Simulation summary

TiSiSe (P4/nmm); DFT (r2SCAN) (remark: doubtful: it relaxed to a cell whose proportions differ from the given one's by over 8%); heat of formation -0.94 eV/atom
Nb5TaN6 (Amm2); DFT (PBEsol); DOS within ~0.4 eV of EF 0.151 states/eV per atom
In3ScS6 (R-3), -0.5% biaxial strain parallel to (10-10); hybrid DFT (HSE06); calculated energy band gap 2.16 eV
Sc2MgS4 (R-3m); rev-vdW-DF2; heat of formation -1.70 eV/atom
NbSi (Cmmm); MACE-MPA-0 (machine-learned potential); cell volume per atom 15.8 Å^3/atom
W4Nb2TaMo (C2/m); DFT (r2SCAN); theoretical density 15.04 g/cc; avg. NN distance rNN 2.766 Å; unit-cell parameter a 5.549 Å; unit-cell parameter b 9.117 Å; cell length c 5.540 Å; β angle of the conventional unit cell 109.3 deg
Cs2GeCl5Br (I4mm), +3% axial strain in the [001] direction; hybrid DFT (HSE06); electron band mass 0.67 m0
SbNi2GaO6 (R3); GW (G₀W₀@r2SCAN); calculated lowest direct bandgap 2.659 eV
CClN (I4mm), under 1.5 GPa; HSE06+D3; cell volume per atom 20.8 Å^3/atom [experiment: CClN (Pmmn) at ambient pressure: volume 21.63 Å³/atom (diffraction)]
RuAlO3 (R-3); DFT (r2SCAN); DOS within ~0.2 eV of EF 0.306 states/eV per atom; degree of spin polarisation around EF -100 %; maximum spin magnetic moment on a single atom 0.879 μB
ordered Sc0.6Al0.4N (I-4m2); vdW-DF3-opt2; calculated lowest direct bandgap 2.074 eV
C4H6I2N2Zn (Cmcm), under 2 GPa; HSE06+D3(BJ) (remark: doubtful); hole eff. mass (directional harmonic avg.) 0.804 m0
YScN2 (C2/m); hybrid DFT (HSE06); calculated energy band gap 1.02 eV
beta-tetrathiafulvalene (C6H4S4); rVV10 (remark: doubtful); electron band mass 2.97 m0
C7Si5 (Pm); PET-MAD-S 1.6 (machine-learned potential); bulk modulus 221 GPa
Cu3TiZr2 (P4/mmm); PBEsol+DMFT; largest persistent d-electron local moment in the paramagnet 0.454 μB; maximum instantaneous local moment of a d shell 1.711 μB; quasiparticle mass renormalization 1.143
InGa6N4As3 (R3m); PET-OMat-S (machine-learned potential); lowest Γ-point phonon frequency excluding acoustic modes (imaginary reported as negative) 32.99 cm⁻¹
Cu7W6 (R-3m), +2% axial strain in the [1-100] direction; hybrid DFT (HSE06); DOS within ~0.4 eV of EF 0.461 states/eV per atom
TlFeF6 (R-3); DFT (r2SCAN); maximum spin magnetic moment on a single atom 4.266 μB
In4AuCuSr2 (Amm2); hybrid DFT (HSE06) (remark: doubtful); DOS within ~0.2 eV of EF 0.285 states/eV per atom
NiCo2Mo3Si3 (P3m1), +1% axial strain in the [1-100] direction; DFT (r2SCAN); DOS within ~0.2 eV of EF 0.524 states/eV per atom; strain energy 0.334 meV per atom; uniaxial stress σ (positive in tension) 0.953 GPa
GeSi3C3 (R3m), under 5 GPa; SevenNet-0 (machine-learned potential); cell volume per atom 11.2 Å^3/atom
SiH3Br (Cmc2_1); DFT-LDA; calculated energy band gap 4.00 eV
RbMnBi (P4/nmm); WC (remark: not the ground state); cell volume per atom 32.8 Å^3/atom
C2H7N3O2 (P-1), under 2 GPa; PET-OMAD-S+D3(BJ) (machine-learned potential); lowest Γ-point phonon frequency excluding acoustic modes (imaginary reported as negative) 74.87 cm⁻¹
Ba3Ge4 (Immm), under 1.5 GPa; DFT (r2SCAN); DOS within ~0.2 eV of EF 0.464 states/eV per atom
Rb2CaMgSb2 (I4mm); DFT (PBEsol) (remark: doubtful); hole eff. mass (directional harmonic avg.) 1.453 m0
InZnCo2Ir2Hf2 (P-4m2); PET-OMat-S (machine-learned potential) (remark: without LO-TO splitting); ω_max(Γ) 203 cm⁻¹
Sc2Sr2O5 (P4/mmm), -2.25% biaxial strain parallel to (100); DFT-LDA; cell volume per atom 13.5 Å^3/atom
ordered Zr0.5Ti0.5O2 (Pmmm); rSCAN; hole eff. mass (directional harmonic avg.) 2.234 m0
AgAuZnSiS4 (I-4), +1% biaxial strain in the (001) plane; PET-OMAD-S (machine-learned potential); cell volume per atom 20.2 Å^3/atom
TiHfLaKO6 (F-43m); hybrid DFT (HSE06); electron band mass 0.56 m0